At the r2SCAN level, GaAl$_{2}$InAs$_{3}$Sb (No. 1) shows a reciprocal of the direction-averaged inverse hole effective mass of 0.166 m0.

At the MACE-MPA-0 (machine-learned potential) level, In2Ga2P3Sb (Amm2) shows a mean atomic volume of 25.9 A^3/atom.

At the PBEsol level, Nb$_{3}$TaN$_{4}$ (No. 44) ((001) plane strained biaxially by -1.2%) shows an average DOS within approximately ±0.2 eV of the Fermi level of 0.195 states/eV per atom, a strain energy of 7.112 meV per atom and a ⟨σ$_{∥}$⟩ (tension positive) of -8.985 GPa.

At the LDA level, TaVS5 (Pm) (at 5 GPa) shows a longest center-to-vertex distance in the S coordination polyhedron of 2.367 Å and a ΔV/V$_{0}$ of -10.21 %.

At the PBE level, Zr$_{2}$SrBaO$_{6}$ (No. 123) ((001) plane strained biaxially by +1.5%) shows an a of 4.268 Å, a c of 8.349 Å, a density ρ of 5.495 g/cm³, an average nearest-neighbor distance of 2.280 Å, a smallest first-neighbour distance of strontium of 2.947 Å and a longest center-to-vertex distance in the Sr coordination polyhedron of 3.018 Å.

At the SevenNet-0 (machine-learned potential) level, PbSnBa$_{2}$O$_{6}$ (No. 123) (remark: without LO-TO splitting) shows a highest optical phonon frequency at Γ of 640 cm⁻¹.

According to PBEsol, Li2MnSiO4 (Fmm2) has a longest center-to-vertex distance in the O coordination polyhedron of 1.651 Å.

According to LDA, SnHg4SeTe4 (R3m) has an average DOS within approximately ±0.2 eV of the Fermi level of 0.387 states/eV per atom.

At the r2SCAN level, WSiC$_{2}$ (No. 6) (under uniaxial strain of +1.5% in the [010] direction) shows a theoretical E$_{gap}$ of 0.00 eV.

According to GFN1-xTB (tight binding), MoW$_{2}$S$_{5}$Se (No. 8) (under uniaxial strain of -1% in the [010] direction) has a theoretical minimum direct band gap of 2.152 eV.

According to EAM (force field), B2 AlTi has a mean atomic volume of 17.6 A^3/atom.

According to PBE, NbTaC$_{2}$ (No. 166) (under uniaxial strain of +3% in the [11$\bar{2}$0] direction) has a theoretical E$_{gap}$ of 0.00 eV.

Experimentally, Ge2N2O (Cmc21) has a = 9.312, b = 5.755, c = 5.105 Å (time-of-flight neutron diffraction, on the paper's own axes). According to PBEsol, Ge$_{2}$N$_{2}$O (No. 36) has an a of 9.375 Å, a unit-cell parameter b of 5.795 Å, a c of 5.143 Å, a density ρ of 4.500 g/cm³, a smallest first-neighbour distance of nitrogen of 1.838 Å and a longest center-to-vertex distance in the N coordination polyhedron of 1.848 Å.

At the HSEsol level, SnSc$_{2}$SiO$_{7}$ (No. 8) shows a theoretical E$_{gap}$ of 5.67 eV.

According to PBEsol, Cd$_{2}$SeTe (No. 156) (at 2 GPa) has a wavenumber of the lowest-lying optical phonon at the Brillouin zone centre (negative if imaginary) of 21.86 cm⁻¹.

According to PBEsol+D3(BJ), SrBiS2F (P4/nmm) has an E$_{f}$ of -2.02 eV per atom.

At the PBE level, Al$_{2}$GaScO$_{6}$ (No. 164) shows a K$_{0}$ of 196 GPa.

At the r2SCAN level, CrTi$_{3}$Ag$_{3}$O$_{8}$ (No. 166) shows a total magnetic moment per atom of 0.20 μB per atom.

According to PBEsol, Co$_{3}$GeSi$_{2}$ (No. 65) ((010) plane strained biaxially by -1%) has an average DOS within approximately ±0.2 eV of the Fermi level of 0.820 states/eV per atom, a spin polarisation near the Fermi level of -41.30 %, a maximum atom-resolved spin moment of 0.464 μB, a strain energy of 1.562 meV per atom and a ⟨σ$_{∥}$⟩ (tension positive) of -2.312 GPa.

According to LDA, Sn3SiC2 (P3m1) (at 0.5 GPa) has an average DOS within approximately ±0.2 eV of the Fermi level of 0.295 states/eV per atom.

According to PBE, MgGeN2 (P3m1) (remark: without LO-TO splitting) has a highest optical phonon frequency at Γ of 794 cm⁻¹.

According to PET-MAD-S 1.6 (machine-learned potential), CuLi$_{2}$P (No. 225) (remark: without LO-TO splitting) has a highest optical phonon frequency at Γ of 424 cm⁻¹.

At the PBEsol level, La$_{8}$S (No. 189) shows a mean atomic volume of 31.9 A^3/atom.

At the PBEsol level, ZnFe$_{5}$O$_{8}$ (No. 216) (under uniaxial strain of +0.5% in the [111] direction) (remark: not the ground state) shows a mean atomic volume of 9.4 A^3/atom.